First-principles data

crystal; symmetry; case; method; remark; result; measured
MnCdCl4; -; 2D sheet; LDA+U; -; net spin moment 0.83 μ_B/atom; -
VNbO4; Cmmm, No. 65; at 8 GPa; r2SCAN; -; net spin moment 0.31 μ_B/atom; -
rutile germanium oxide; P4_2/mnm, No. 136; +2% uniaxial strain along [100], other dimensions held; PBEsol; -; theoretical band-gap energy 1.38 eV; unstrained GeO2 (rutile, P42/mnm): band gap 4.68 eV (10 K, optical absorption)
HfNb2N3; I4/mmm, No. 139; +2% uniaxial strain along [001], other dimensions held; PBEsol; -; "electronic DOS in a window of about ±0.2 eV centered on the Fermi energy 0.360 states/eV per atom; E(ε) − E(0) 6.946 meV per atom; uniaxial tensile stress (negative in compression) 9.990 GPa"; -
Re2Se3S; -; sheet, +1.5% biaxial strain in its plane; PBE; doubtful; CBM effective mass 0.96 m₀; -
PdPt3Se3Te; Pm, No. 6; on the lattice of PdPt3S3Te; MACE-MPA-0 (machine-learned potential); without LO-TO splitting; highest phonon wavenumber at q = 0 (without LO–TO splitting) 311 cm-1; -
RuCo2Cu; Cm, No. 8; -1.5% biaxial strain in the (100) plane; PBE; -; "a-axis length 8.680 Å; cell length b 2.511 Å; unit cell dimension c 4.401 Å; density ρ 9.957 g cm⁻³; average nearest-neighbor distance 2.497 Å; minimum first-shell distance around Cu 2.505 Å"; -
TiSi3Ge4; P-43m, No. 215; -; GFN1-xTB (tight binding); -; "G_H 21.12 GPa; E_VRH 57.32 GPa; elastic constant C11 89.05 GPa; elastic constant C12 55.72 GPa; elastic constant C44 24.75 GPa"; -
Sr2HfSnO6; P4/mmm, No. 123; at 2 GPa; PBEsol; -; average volume per atom 13.5 A^3/atom; -
AlGaO3; R3c, No. 161; -; r2SCAN; -; static ε_r 12.0; -
24R-silicon carbide; -; -; LDA; -; E_f -0.28 eV per atom; SiC (phase not stated): formation enthalpy -65.3 kJ/mol (298 K, marked uncertain)
Nb2AsP; Imm2; -; PBEsol; -; "a-axis length 3.355 Å; cell length b 3.403 Å; unit cell dimension c 11.45 Å; density ρ 7.415 g cm⁻³; average nearest-neighbor distance 2.541 Å; minimum first-shell distance around As 2.587 Å"; -
Sn2Pt2S7Se; Cm, No. 8; -1.5% uniaxial strain along [100]; PBE+D3(BJ); -; "hole effective mass m_h* harmonically averaged over directions 0.543 m₀; E(ε) − E(0) 0.407 meV per atom; uniaxial tensile stress (negative in compression) -0.366 GPa"; -
2H-tungsten diselenide; -; -3.6% biaxial strain in the (0001) plane, other dimensions held; optB88-vdW; without LO-TO splitting; highest phonon wavenumber at q = 0 (without LO–TO splitting) 306 cm-1; unstrained WSe2 (P63/mmc): highest zone-centre phonon 310 cm⁻¹ (resonant Raman scattering)
RuNiSi2; P4/mmm, No. 123; at 1.5 GPa; r2SCAN; -; average volume per atom 11.6 A^3/atom; -
MoBiBr; P-6m2, No. 187; -; PBE+D3(BJ); -; average volume per atom 23.0 A^3/atom; -